Crystal	Space group	Case	Theory	Remark	Result	experimental value
BaMgS2	Pmmn	-	HSEsol	-	calculated lowest direct band-gap energy E_dir 3.128 eV	-
BaBi2ZrO6	R3	-	r2SCAN	-	atomic volume 16.4 Å³ per atom	-
indium selenide bromide	P6_3mc, #186	-	PET-OMat-S+D3(BJ) (machine-learned potential)	-	formation energy per atom -0.79 eV/atom	-
Cs5AuO2S	P4/mmm, #123	-	r2SCAN	-	formation energy per atom -1.16 eV/atom	-
stannite Cu2CdSnTe4	-	-1.5% [100] uniaxial strain	r2SCAN	-	E_strain 0.760 meV atom⁻¹; applied uniaxial stress (σ > 0 for tension) -0.515 GPa	-
C12H16CdN2S8	C2/m, #12	+1.6% isotropic strain within the (010) plane	rVV10	-	E_strain 0.663 meV atom⁻¹; average in-plane stress (σxx + σyy)/2 (tensile > 0) 0.442 GPa	-
PdO2F2	P-1, #2	+1.6% isotropic strain within the (100) plane	rev-vdW-DF2	doubtful	harmonic mean of the directional hole effective masses 3.260 mₑ	-
NiFe3O6	Cmmm, #65	-1.5% [001] uniaxial strain	r2SCAN	-	atomic volume 10.2 Å³ per atom	-
AgH4WNSe4	I-4, #82	-	HSE06+D3	-	calculated E_gap 1.93 eV	-
Cu2AgAsSeS3	Cm, #8	-	mBEEF	-	onset energy of strong light absorption (abs. coeff. 10/μm) 0.878 eV; reflectance at 589 nm 27.80 %; RI at 589 nm 2.946; Im(ñ) at 589 nm 0.866; RI at 193 nm 2.320; Im(ñ) at 193 nm 1.246	-
MnCoAl2	P4/mmm, #123	-	PBEsol	-	net spin moment 0.37 μB/atom	-
Pb3Sn2Se2Te3	C2/m, #12	-	HSE06	-	calculated lowest direct band-gap energy E_dir 0.491 eV; harmonic mean of the directional hole effective masses 0.094 mₑ	-
CoPtNi2	P4/mmm, #123	-	PET-OMat-S (machine-learned potential)	-	minimum optical phonon frequency ω_min at the Γ point (imaginary modes negative) 140.2 cm⁻¹	-
UFe2P2	P4/nmm	+1.5% biaxial strain in the (001) plane, other dimensions held	PBEsol	-	N(E) within ~0.2 eV of EF 1.048 states/eV per atom; DOS spin polarization near EF 46.43 %; highest spin magnetic moment among all atomic sites 0.408 μ_B; E_strain 8.946 meV atom⁻¹; average in-plane stress (σxx + σyy)/2 (tensile > 0) 6.979 GPa	-
AgIn2Bi	R3m, #160	-	LDA	-	N(E) within ~0.2 eV of EF 0.393 states/eV per atom; ⟨vF⟩ 9.335 10⁵ m/s	-
Sr2In6Ga	P-3m1, #164	-	PBEsol	-	calculated E_gap 0.00 eV	-
zirconium nitride iodide	-	freestanding sheet, lattice fixed to that of UNI	PBEsol	-	calculated E_gap 1.55 eV	-
La2CoGa8	P4/mmm, #123	-	PBEsol	-	atomic volume 19.2 Å³ per atom	-
Li2Ba2AsBi	P-6m2, #187	-	PBEsol	-	elastic tensor component C13 20.99 GPa; elastic tensor component C33 47.90 GPa; elastic tensor component C44 27.80 GPa; ν_VRH 0.204; polycrystalline longitudinal elastic wave velocity vl 3.519 km/s; S-wave velocity of the polycrystalline material 2.146 km/s	-
LaSb2O4Cl	P4/mmm, #123	-	PBEsol	-	D_calc 6.172 g/cm³; mean distance to the closest neighbouring atom 2.346 Å; cell parameter a 3.836 Å; lattice constant c 8.811 Å; average distance from the La site to its 8 nearest neighbors 2.458 Å	-
Ti7Te	Fm-3m	-	MACE-MPA-0 (machine-learned potential)	-	minimum optical phonon frequency ω_min at the Γ point (imaginary modes negative) -44.52 cm⁻¹	-
FeNi3B4	Pmm2	-	TM	-	net spin moment 0.18 μB/atom	-
rutile MgF2	P42/mnm	-1% biaxial strain in the (001) plane	r²SCAN+D3(BJ)	-	atomic volume 10.5 Å³ per atom	unstrained MgF2 (P42/mnm): volume 10.87 Å³/atom (diffraction)
Ti5MoCo4	P4/mmm	+2.25% biaxial strain in the (001) plane, other dimensions held	EAM (force field)	-	E_strain 12.53 meV atom⁻¹; average in-plane stress (σxx + σyy)/2 (tensile > 0) 5.809 GPa	-